Calculated properties

With PET-OMAD-S+D3(BJ) (machine-learned potential), we obtain for tetradymite-type Sb2SeTe2 (R-3m) a volume of 28.0 Å³/atom. Experiment gives Sb2SeTe2 (R-3m) a volume of 30.32 Å³/atom (302 K, diffraction).
With rev-vdW-DF2, we obtain for Ru2TaTi (P4/mmm) (remark: doubtful: it includes the strain energy of another functional's geometry) an energy of formation of -0.53 eV/atom.
With DFT (PBEsol), we obtain for Ba3K (Fm-3m) a volume of 61.4 Å³/atom.
With DFT (PBEsol), we obtain for Hf3Mo2N6W (P3) a density of states within about 0.4 eV of the Fermi level of 0.170 states/eV per atom and an energy of mixing from HfWN2 and HfMoN2 in the P-6 structure of -7.893 meV/atom.
Calculations on a two-dimensional (2D) nanosheet of beta-vanadia (1L nanosheet) with rev-vdW-DF2 (remark: doubtful) yield a hole mass (harmonic mean over directions) of 4.401 m_e.
Calculations on vacancy-ordered double perovskite rubidium hexachlorotellurate(IV) with DFT (PBE) yield a lattice constant a of 10.48 Å, a density of 2.948 g/cm³, a mean distance to the nearest neighbour of 2.815 Å and a shortest distance between two atoms of 2.560 Å. Experimentally, it has a = 10.233 Å (K2PtCl6 type, single crystal, Weissenberg and precession X-ray) and a density of 3.15 g/cm³ (K2PtCl6 type, 298 K, pycnometry).
With HSE06@PBE, we obtain for the (100) surface of O2SZn3 (Imm2) (5.2 Å slab) an electron affinity of 3.91 eV.
Calculations on Al(Si) (site 2 of 2) in GeN8Si5 (I-4) (1 out of 20) with r2SCAN meta-GGA yield a net spin moment of the cell of 1 μB and a largest spin moment on one atom of 0.055 μB.
Calculations on a sheet of TaWS4 (Pm) (2 layers) with rev-vdW-DF2 yield a cleavage energy of 0.45 J/m2.
Calculations on a neutral Ru vacancy in RuB2 (Pmmn) (24-atom cell, B-rich) with MACE-MPA-0 (machine-learned potential) yield a defect formation energy of 2.94 eV.
With DFT (PBEsol), we obtain for the (10-10) surface of CrPtTe2 (P-3m1) (10.9 Å film) (remark: doubtful: the cells may differ in a second way, such as a distortion that only some of them made, so their differences needn't come from the stated change) a net moment of 0.90 μB/atom.
Calculations on the (10-10) surface of IrTe2 (iridium ditelluride) (P-3m1) (6.8 Å slab) with optB88-vdW yield a surface energy of 0.73 J/m2.
With PET-MAD-S 1.6+D3(BJ) (machine-learned potential), we obtain for SnPtS2Se2 (Pm) a bulk modulus of 43 GPa.
Calculations on Ga3AsN2 (Cmc21) with HSE03 yield a theoretical band gap of 2.18 eV.
Calculations on the (11-20) surface of AlCZr2 MAX phase (4.9 Å slab) with DFT (PBEsol) yield a work function of 3.62 eV.
With r2SCAN meta-GGA, we obtain for a neutral V-on-Ir antisite (site 1 of 2) in VIr3 (I4/mmm) (32-atom cell) a mean outward shift of the defect site's first shell of neighbours of -0.010 Å and a largest shift of a host atom of 0.077 Å.
With DFT (PBEsol), we obtain for a neutral P-on-Mg antisite in Mg2Ni3P (R-3m) (24-atom cell) a density of states within about 0.4 eV of the Fermi level of 0.515 states/eV per atom.
With DFT-LDA, we obtain for a two-dimensional (2D) nanosheet of Ge2S5Sc2 (P-3m1) (1L nanosheet) a cleavage energy of 0.16 J/m2.
With DFT (PBEsol), we obtain for a two-dimensional (2D) nanosheet of SSeW (P-3m1) (2-layer) an electron affinity of 3.38 eV.
Calculations on the (110) surface of CoGePtSi (P4mm) (9.3 Å slab) with DFT (PBEsol) yield a density of states within about 0.2 eV of the Fermi level of 0.670 states/eV per atom.
Calculations on the (110) surface of tetrataenite (FeNi) (7.0 Å slab) with DFT-LDA yield a net moment of 1.65 μB/atom.
With PET-OMat-S+D3(BJ) (machine-learned potential), we obtain for Bi2BrI5 (Cm) a shear modulus (Hill average) of 5.71 GPa, a Young's modulus (Hill average) of 14.44 GPa and a Poisson's ratio (Hill average) of 0.264.
With PBE+D3(BJ), we obtain for a two-dimensional (2D) nanosheet of As2Cl2VZr (Pm) (1L nanosheet) a mean distance to the nearest neighbour of 2.501 Å, a height between the outermost atoms of 3.272 Å, a lattice constant a of 3.464 Å and a lattice constant b of 6.062 Å.
Calculations on MoNa2O6Ti (R3) with PET-MAD-S 1.6+D3(BJ) (machine-learned potential) yield a volume of 11.1 Å³/atom.